Simulation summary

Task: estimate the DFT (PBEsol) result for a (100) slab of orthorhombic AuRbO2 in Cmcm (9.4 Å thick film).
Answer: E_vac − E_CBM 2.5 eV

Task: estimate the PBE0@PBE result for a two-dimensional structure of GaIn2Se2S (remark: doubtful).
Answer: E_vac − E_CBM 3.9 eV

Task: estimate the HSE03 result for a (11-20) slab of rhombohedral Zn3MgO4 in R-3m (6.1 Å thick film).
Answer: E_vac − E_CBM 4.0 eV

Q: What does DFT-LDA give for a (110) slab of stishovite (silicon dioxide) (11.9 Å thick film)?
A: The E_vac − E_CBM is 4.2 eV.
As measured, SiO2 (amorphous) has an electron affinity of 0.9 eV (300 K, approximate).

Q: What does DFT (PBE) give for a (10-10) slab of cadmoselite (cadmium selenide) (7.4 Å thick film)?
A: The E_vac − E_CBM is 4.3 eV.
Experimentally, CdSe (P63mc) has an electron affinity of 4.95 eV (approximate value).

Task: estimate the HSE06@PBE result for a two-dimensional structure of monoclinic NbS2Cl2 in C2/m (thickness of 2 layers).
Answer: E_vac − E_CBM 3.5 eV

Q: What does HSE06@PBE give for a (110)-oriented film of ZnCdTe2 (ca. 9 Å thick, outermost tellurium exchanged for sulfur)?
A: The E_vac − E_CBM is 4.2 eV.

Task: estimate the HSE06@PBE result for a (010) slab of monoclinic AlB2N3 in Cc (8.0 Å thick film).
Answer: E_vac − E_CBM 2.4 eV

Q: What does DFT-LDA give for a (11-20) slab of rhombohedral AlInSb2 in R3m (4.5 Å thick film)?
A: The E_vac − E_CBM is 3.8 eV.

Q: What does r2SCAN+D3(BJ) give for a two-dimensional structure of rhombohedral BiSbTe2Se in R3m (1L nanosheet) (remark: doubtful)?
A: The E_vac − E_CBM is 4.6 eV.

Q: What does DFT (PBEsol) give for a (110) slab of rock-salt lead(II) telluride (11.5 Å thick film)?
A: The E_vac − E_CBM is 4.3 eV.
Experiment gives PbTe (Fm-3m) an electron affinity of 4.6 eV (photoemission).

Task: estimate the PBEsol+D3(BJ) result for a (110) slab of MgO (magnesia) (7.5 Å thick film).
Answer: E_vac − E_CBM 2.4 eV
Experimentally, MgO (Fm-3m) has an electron affinity of 1 eV.